First-principles data

crystal	space group	case	method	remark	net spin moment [Bohr magnetons per atom]	measured
monoclinic HfTa2VS8	#10	-	r2SCAN+D3(BJ)	-	0.16	-
Ti3Cr2C2N3	R3m	-	r2SCAN-L	-	0.45	-
cubic Rb2ReCl6	#225	in the K2ReCl6 lattice	HSE06 hybrid DFT	-	0.33	-
trigonal VHf3S4Te4	#156	-	HSE06 hybrid DFT	-	0.14	-
tetragonal MnAgIn2Te4	#121	under biaxial strain of +1.5% in the (001) plane	DFT-LDA	-	0.53	-
MnAg2	C2/m	+0.5% biaxial strain in the (010) plane	r2SCAN meta-GGA	-	0.00	-
cubic Cr3Ge	#225	+1% equibiaxial strain in (111), other strain components zero	TASK	-	0.74	-
Mg6MnO8	Fm-3m	-0.5% uniaxial strain along [001]	BEEF-vdW	-	0.20	-
trigonal KFeO6Cl	#149	pressurized to 5 GPa	MS2	-	0.22	-
monoclinic Fe7Ni3	#12	+2% strain applied along the [001] axis	r2SCAN meta-GGA	-	2.11	unstrained Fe0.7Ni0.3 (alloy, fcc, Fm-3m): saturation moment per atom = 1.16 μB (powder, 5 K, 5 μm single-crystal particles, magnetization curve extrapolation)
triclinic CoPtAl2	#1	-	DFT (PBEsol)	-	0.10	-
trigonal BaCa2CuSi2O8	#164	-	MVS	-	0.07	-
SnVMoS6	P3m1	at 3 GPa	r2SCAN+rVV10	-	0.12	-
half-Heusler NiMnSb	#216	under biaxial strain of +1.5% in the (001) plane	WC	-	1.33	unstrained NiMnSb (cubic, F-43m): saturation moment per atom = 1.31 μB (low temperature)
Ta4FeCu3	Pmmm	on the lattice of Hf4FeCu3	r2SCAN meta-GGA	-	0.18	-
Heusler MnNi2Sb	-	-	DFT (PBEsol)	-	0.98	saturation moment per atom = 0.925 μB (low-temperature magnetization)
Fe3Si	Fm-3m	-1.2% uniaxial strain along [001]	r2SCAN meta-GGA	-	1.70	unstrained Fe3Si (D0_3, Fm-3m): saturation moment per atom = 1.15 μB (polycrystal, 300 K, MPMS magnetometry)
monoclinic FePtPdNi	#10	-	r2SCAN+rVV10	-	1.16	-
rhombohedral MnB2GeO6	#148	↑↓↑↓ spin stacking of (10-11) planes	r2SCAN meta-GGA	-	0.00	-
monoclinic La4Zr3TiBi2Sb2	#5	-	r2SCAN+D3(BJ)-ATM	-	0.37	-
triclinic Gd2Co2B3C	#1	-	HSE06 hybrid DFT	-	2.08	-
rhombohedral CrZnO2	#166	in the MoZnO2 lattice	mBEEF	-	0.61	-
rhombohedral HfTi2Cr2N5	#160	R3m chemical order, 20% hetero-pairs	HSEsol	-	0.53	-
tetragonal WFe3	#123	-	BEEF-vdW	-	1.53	-
CoPt4Zn	P4/mmm	-	vdW-DF2	-	0.43	-
orthorhombic CoNi7B4	#38	+2% strain applied along the [001] axis	SOGGA	-	0.05	-
trigonal Sr2CoZnO2Te2	#156	-	PBEsol+SOC	-	0.34	-
trigonal KWOsO6	#149	-	LDA+U	-	0.26	-
orthorhombic NiFe3O6	#65	-	HSE06 hybrid DFT	doubtful: the k-mesh, or the interpolation on it, may be too coarse	0.54	-
orthorhombic Mo2TiVO8	#65	-	r2SCAN meta-GGA	not the ground state	0.25	-
tetragonal Sc3Cu4	#139	-	r2SCAN+rVV10	-	0.15	-
FeIr6Cu	P4/mmm	-1.2% uniaxial strain along [110]	r2SCAN meta-GGA	-	0.59	-